formula & symmetry & case & experimental value & theory & remark & result \\
\hline
C20H8N2S4 & P21, monoclinic & - & - & rVV10 & - & electron band mass 4.55 m_0 \\
TiCuB & Cmcm & - & - & PET-OMat-S (machine-learned potential) & without LO-TO splitting & ω_max(Γ) 848 1/cm \\
Mn3 Pd1 & P-4m2, tetragonal & - & - & r2SCAN & - & density of states within about 0.4 eV of the Fermi energy 0.568 states/eV per atom; maximum local spin moment 3.971 μB \\
Al3 As7 Ga4 & R3, rhombohedral & at 6 GPa & - & SOGGA & - & atomic volume 21.0 Å³ per atom \\
Sb2 Y1 & P4/nmm, tetragonal & - & - & HSE06 & doubtful: it includes the strain energy of another functional's geometry & E_form -0.79 eV atom⁻¹ \\
Cu1 O8 Zn7 & P4/mmm, tetragonal & +2% biaxial strain in the (110) plane & - & HSE06 & - & magnetic moment 0.06 μ_B/atom \\
Pb2 Se1 Te1 & Pmn21, orthorhombic & - & - & LDA & doubtful & E_form -0.45 eV atom⁻¹ \\
Mo4 Nb2 Ta3 & P-3m1, trigonal & - & - & PBEsol & - & E_form -0.15 eV atom⁻¹ \\
Au4 Ba3 Sr1 & P3m1, trigonal & - & - & HSE06 & - & B_0 20 GPa \\
As4 B2 Ga1 In1 & Cm, monoclinic & - & - & PBEsol & - & B_0 90 GPa \\
zirconium silicon selenide & P4/nmm, tetragonal & - & - & r2SCAN & without LO-TO splitting & ω_max(Γ) 344 1/cm \\
Hf2Zr2C2SeS & P3m1 & P3m1 order with 5% unlike pairs & - & r2SCAN & - & atomic volume 15.7 Å³ per atom \\
Ba1 N2 Zr1 & P4/nmm, tetragonal & - & - & r2SCAN+rVV10 & - & electron band mass 0.31 m_0 \\
gallium monosulfide & R-3m, rhombohedral & +2% biaxial strain in the (10-10) plane & unstrained GaS (P63/mmc): volume 21.57 Å³/atom (diffraction) & r2SCAN+D3(BJ) & - & atomic volume 22.2 Å³ per atom \\
Al5 Co4 Mo1 & P4/mmm, tetragonal & +2.4% biaxial strain in the (001) plane & - & PET-OMat-S (machine-learned potential) & - & strain energy E_s 9.293 meV atom⁻¹; mean in-plane normal stress in the tension-positive convention 5.171 GPa \\
Sb3Se3O & P63/m & - & - & r2SCAN & - & E_form -0.42 eV atom⁻¹ \\